compound  symmetry  case  experiment  functional  result
rhombohedral ordered GaP0.75Sb0.25  R3m, #160  at the lattice parameters of In4P3Sb  -  HSE06+D4  calculated energy gap 0.00 eV
Hf3ZrS6Se2  Cm  -2.4% biaxial strain in the (100) plane  -  PBE+D3(BJ)  lattice parameter a 24.37 angstrom; length of lattice vector b 3.552 angstrom; unit-cell edge length c 6.134 angstrom; density ρ 6.311 g/cm³; avg. NN distance rNN 2.541 angstrom; shortest Hf nearest-neighbour distance 2.516 angstrom
C54 Si2Ti  Fddd, #70  at 16 GPa  Si2Ti (Fddd) at ambient pressure: band gap = 0 eV (a metal, no gap)  DFT-r2SCAN  calculated energy gap 0.00 eV
HgZnS2  P63mc  -  -  Stillinger-Weber (force field)  V/N 22.3 Å³ per atom